{"compound": "LaCdIn", "space_group": "P6_3mc", "method": "hybrid DFT (HSE06)", "theoretical band gap [eV]": 0.0}
{"compound": "Y3TaO7", "space_group": "Cmcm", "method": "hybrid DFT (HSE06)", "theoretical band gap [eV]": 5.1}
{"compound": "CdHg2S2Se", "space_group": "R3m", "method": "WC", "theoretical band gap [eV]": 0.0}
{"compound": "TaW3Ir2", "space_group": "Cmmm", "method": "r2SCAN+rVV10", "theoretical band gap [eV]": 0.0}
{"compound": "thoreaulite (Ta2SnO6)", "system": "(010) biaxial strain, ε = -1.5%", "method": "hybrid DFT (HSE06)", "theoretical band gap [eV]": 3.0}
{"compound": "LuCr4C4", "space_group": "I4/m", "method": "PBEsol+DMFT", "theoretical band gap [eV]": 0.0}
{"compound": "Sr2Ni4CuSb3", "space_group": "P-4m2", "method": "DFT (PBEsol)", "theoretical band gap [eV]": 0.0}
{"compound": "La2Zn5Al3", "space_group": "P-4m2", "method": "hybrid DFT (HSE06)", "theoretical band gap [eV]": 0.0}
{"compound": "ordered In0.25Al0.75Sb0.25As0.75", "space_group": "P3m1", "system": "(0001) biaxial strain, ε = -2%", "method": "DFT (r2SCAN)", "theoretical band gap [eV]": 0.9}
{"compound": "TlSe-type In0.5Ga0.5Se", "system": "+0.8% uniaxial deformation along [110]", "method": "DFT-LDA", "theoretical band gap [eV]": 0.0}
{"compound": "RbFeF6", "space_group": "R-3m", "system": "spins parallel", "method": "hybrid DFT (HSE06)", "theoretical band gap [eV]": 3.5}
{"compound": "TiVS2Se2", "space_group": "P-6m2", "method": "hybrid DFT (HSE06)", "theoretical band gap [eV]": 0.0}
{"compound": "ordered Sc3Al0.5Ga0.5O", "space_group": "Fmmm", "method": "DFT (PBEsol)", "theoretical band gap [eV]": 0.0}
{"compound": "Mg5Zn", "space_group": "Pmma", "method": "DFT-LDA", "theoretical band gap [eV]": 0.0}
{"compound": "Mg4Pt3Al", "space_group": "P4/mmm", "method": "hybrid DFT (HSE06)", "theoretical band gap [eV]": 0.0}
{"compound": "ordered In0.5Al1.5NAs", "space_group": "Cmm2", "method": "HSE12s", "theoretical band gap [eV]": 0.0}
{"compound": "Ta2Co3Al3", "space_group": "P4mm", "method": "revTPSS", "theoretical band gap [eV]": 0.0}
{"compound": "BaBi2In2O7", "space_group": "R32", "method": "SCAN+rVV10", "theoretical band gap [eV]": 3.2}
{"compound": "SrNbS3", "space_group": "Pm-3m", "method": "hybrid DFT (HSE06)", "theoretical band gap [eV]": 0.0}
{"compound": "caesium lead bromide", "space_group": "R-3c", "method": "hybrid DFT (HSE06)", "theoretical band gap [eV]": 2.6}
{"compound": "Sn4SeS3", "space_group": "P-1", "experiment": "SnS0.75Se0.25 (alloy, orthorhombic, Pnma): smallest direct gap 1.2 eV (film, UV-Vis transmission)", "method": "hybrid DFT (HSE06)", "theoretical band gap [eV]": 0.7}
{"compound": "rhombohedral aluminum trifluoride", "experiment": "band gap 11.0 eV (approximate value)", "method": "DFT (PBEsol)", "theoretical band gap [eV]": 7.7}
{"compound": "Co3PtAl4", "space_group": "Pmmm", "method": "PBEsol+DMFT", "theoretical band gap [eV]": 0.0}
{"compound": "tribarium tungstate", "space_group": "Fm-3m", "method": "HSE06@PBE", "theoretical band gap [eV]": 4.4}
{"compound": "ordered AlAs0.5Sb0.5", "space_group": "Aem2", "system": "in the Ga2AsSb lattice", "method": "PBE0", "theoretical band gap [eV]": 2.3}
{"compound": "Cd4MnS4Se", "space_group": "I-4", "system": "nonmagnetic calculation", "method": "N12", "theoretical band gap [eV]": 0.0}
{"compound": "cupric selenide", "space_group": "R3m", "method": "DFT (r2SCAN)", "theoretical band gap [eV]": 0.0}
{"compound": "Ga6S2OSe6", "space_group": "Imm2", "system": "in the Al6S2OSe6 lattice", "method": "hybrid DFT (HSE06)", "theoretical band gap [eV]": 2.8}
{"compound": "C10H8", "space_group": "P21/c", "experiment": "band gap 5.0 eV (lower end of the quoted range of measured gaps)", "method": "HSE06+D3(BJ)", "theoretical band gap [eV]": 3.9}
{"compound": "TaRhAl5", "space_group": "P4/mmm", "method": "DFT-LDA", "theoretical band gap [eV]": 0.0}
{"compound": "indium sulphide", "space_group": "Cc", "system": "-1.5% uniaxial deformation along [010]", "experiment": "unstrained In2S3 (β, I41/amd): band gap 2.0 eV", "method": "CAM-B3LYP", "theoretical band gap [eV]": 5.4}
{"compound": "Ge5Se7", "space_group": "C2/m", "system": "[100] axis strained by +3%, remaining dimensions unchanged", "method": "DFT (PBEsol)", "theoretical band gap [eV]": 0.0}